Computed values

Within r2SCAN meta-GGA, Ba₂BH₄As [R3m] is found to have an electronic dielectric permittivity εel (r2SCAN meta-GGA) of 5.33.

Within r2SCAN+rVV10, Sn₂CsBr₅ [I4/mcm] is found to have a volume of 33.8 Å³/atom. When it is measured, the volume is 34.36 Å³/atom (diffraction).

Within r2SCAN+rVV10, with polar phonons by Feynman's polaron, YCsTe₂ [R3̄m] is found to have a m_pol* (large hole polaron) of 0.628 m₀.

Within DFT (PBEsol), NaBH₃ [C2/m] is found to have an E_f of -0.31 eV per atom.

Within r2SCAN+rVV10, Ag₂TeBr₆ [P3̄1m] is found to have a volume of 29.6 Å³/atom.

VK₃O₄ [I4̄2m] was studied in r2SCAN+rVV10, where its E_f equals -2.34 eV per atom.

Within HSE06 hybrid DFT, Ca₂Te₃O₈ [C2/c] is found to have a theoretical direct gap Eg^dir of 5.01 eV, a theoretical Eg^SOC of 4.98 eV, a crystallographic density Dx of 4.01 g cm⁻³ and an energy relative to competing phases of 4 meV per atom.

Within r2SCAN meta-GGA, ScBa₂F₇ [Immm] is found to have a magnetic moment per atom of 0.00 μ_B/atom.

SrH₂ [P4₂/mnm] was studied in HSE06 hybrid DFT, where its theoretical VBM–CBM gap equals 3.64 eV.

LiSbP₂Se₆ [P2₁] was studied in r2SCAN meta-GGA, where its volume equals 26.4 Å³/atom.

PbTl₃Br₅ [P2₁2₁2₁] was studied in HSE06 hybrid DFT, where its theoretical VBM–CBM gap equals 3.69 eV.

Within r2SCAN meta-GGA, SrCdO2 [P3121] is found to have a volume of 17.9 Å³/atom.

Hg2Sb3I [C2/c] was studied in r2SCAN+rVV10, where its magnetic moment per atom equals 0.00 μ_B/atom.

Within Boltzmann equation in r2SCAN, VCu₂LiS₄ [P4̄2m] (temperature: 300) is found to have an average lattice thermal conductivity at room temperature from the Boltzmann transport equation with r2SCAN of 8.24 W/(m K), a minimum over directions of the r2SCAN lattice thermal conductivity (LTC) at room temperature of 4.06 W/(m K), a r2SCAN anisotropy ratio (max/min) of the lattice thermal conductivity κL at room temperature of 2.5, a r2SCAN average phonon linewidth-to-frequency ratio at room temperature of 1.9 % and a fraction of the phonon thermal conductivity carried by interband tunneling at room temperature (r2SCAN BTE) of 1 %.

Within r2SCAN+rVV10 with independent particles and HSE06's gap, at 589 nm, SrTiCl6 [P1] is found to have a refractive-index anisotropy Δn at 589 nm (when below the direct energy gap) of 0.079 and an index of refraction at λ = 589 nm (if hν is below the direct bandgap) of 2.04.

CoLaSiH [P4/nmm] was studied in r2SCAN meta-GGA, where its magnetic moment per atom equals 0.00 μ_B/atom.